Crystal	Symmetry	Case	measured	Method	Result
calcium metasilicate (CaSiO₃)	C2/c, no. 15	-	bulk modulus = 86 GPa (single crystal, single-crystal X-ray diffraction in a diamond-anvil cell to 9.94 GPa)	r2SCAN	bulk modulus B_0 80 GPa
La₄ZnO₄TeSe₂	I4̄m2, no. 119	-	-	evGW0	calculated energy gap 3.5 eV
w-boron nitride	P6₃mc, no. 186	-	-	r2SCAN	total magnetic moment per atom 0.0 μ_B/atom
Sr₁₆UTa₆TcO₂₄N₈	P2, no. 3	-	-	r2SCAN	mass per unit volume 6.61 g/cm^3; energy above the convex hull of competing phases 71 meV per atom; E_coh per atom 6.16 eV/atom
ordered Hg₀.₂₅Zn₀.₇₅S	P4̄3m, no. 215	-	-	a learned potential, on slabs that it relaxed and DFT didn't	area-weighted surface energy of the Wulff shape (MLIP-relaxed slabs, no DFT relaxation) 0.59 J m⁻²; Wulff area fraction of the main facet family from slabs relaxed with a machine-learning potential but not with DFT 87 %; equilibrium crystal shape (ECS) flatness (slabs relaxed by ML potential, not DFT) 1; equilibrium morphology elongation (slabs optimised with an ML potential, not with DFT) 1; sphericity of the equilibrium crystal shape from slabs relaxed with a machine-learning potential rather than DFT 0.93
Ga₂AlN₃	Cmc2₁, no. 36	-	Ga2AlN3 (alloy, P63mc): band gap = 4.09 eV (film, photoluminescence peak)	HSE06	calculated direct band gap 4.06 eV
Ba2Sc2(B2O5)(BO3)2	P21/c	-	-	r2SCAN with spin-orbit coupling, ΔSCF scaled to measurement	Pb²⁺ A-band absorption energy 4.86 eV
Ba3Bi2O8	R-3m	-	-	r2SCAN	calculated energy gap 1.9 eV
Sc7HfW11SbO48	P1	-	-	HSE06	calculated energy gap 4.9 eV
Hf₃Ni₄Si₄ (110) surface	Immm, no. 71	spin polarization neglected	-	r2SCAN	E_surf 2.5 J m⁻²
PtTl	P6/mmm	(10-10) surface	-	r2SCAN+rVV10	work function 4.0 eV
silicon carbide (SiC)	Pnma, no. 62	-	SiC (phase not stated): electron mass = 0.6 m_e	r2SCAN, without spin-orbit coupling, over all directions	average electron effective mass 0.38 m0